Calculated properties

Compound, Space group, lab value, Theory, Result
CrGe3, No. 51, -, DFT-r2SCAN, enthalpy of formation 0.07 eV per atom
BiSi2Se6, No. 2, -, DFT-r2SCAN, average volume per atom 30.7 A^3/atom
PdFe3Ba2As4, No. 132, -, DFT-r2SCAN, enthalpy of formation -0.72 eV per atom
WRuO6, No. 3, -, r²SCAN+rVV10, enthalpy of formation -1.60 eV per atom
CdAuPtY(1 1 1) slab, No. 216, -, r²SCAN+rVV10, surface energy σ 1.35 J/m²
litharge (plumbous oxide), -, "band gap 1.9 eV (tetragonal alpha-PbO, optical measurement)", DFT-HSE06, calculated electronic band gap 1.89 eV
Y5C3P, No. 194, -, DFT-r2SCAN, average volume per atom 22.1 A^3/atom
Co6CrTi3Si2(10-11) slab, No. 156, -, DFT-r2SCAN, surface energy σ 2.49 J/m²